First-principles data

orthorhombic sulfur in Pnnm, -3% biaxial strain in the (001) plane by HSE06+D3(BJ) → calculated band gap 3.03 eV; vs expt.: unstrained S (Fddd): band gap = 2.6 eV (300 K)
tetragonal Co3ZrHf2 in P4/mmm by LDA (remark: doubtful) → bulk modulus 186 GPa
monoclinic antimony pentachloride in P2_1/c by HSE06+D3 → mean electron effective mass 1.21 m_e
tetragonal PdCo2GeSi2 in P4/mmm, at 12 GPa by r2SCAN → volume 11.5 Å³/atom
tetragonal AuPdSrAsSb in P4/nmm by PBEsol → volume 22.3 Å³/atom
monoclinic Pd2Ba3P4 in C2/m by HSE06 → calculated band gap 0.00 eV
trigonal Nb2SSeTe2 in P3m1, P3m1 order with 10% unlike pairs by rVV10 → volume 24.8 Å³/atom
rhombohedral Cu6SrF8 in R-3 by PBEsol (remark: doubtful) → hole mass (harmonic mean over directions) 5.925 m_e
Mg4PtCu3 in P4/mmm by PBEsol → volume 15.1 Å³/atom
double perovskite MoMnBa2O6 by vdW-DF-cx (remark: doubtful) → volume 13.0 Å³/atom; vs expt.: volume = 13.69 Å³/atom (diffraction)
trigonal Zr2O in P-3m1 by r2SCAN+rVV10 → density of states within about 0.2 eV of the Fermi level 0.277 states/eV per atom, mean Fermi velocity 5.991 10⁵ m/s
Pb3Te4 in R-3m by TM → density of states within about 0.2 eV of the Fermi level 0.687 states/eV per atom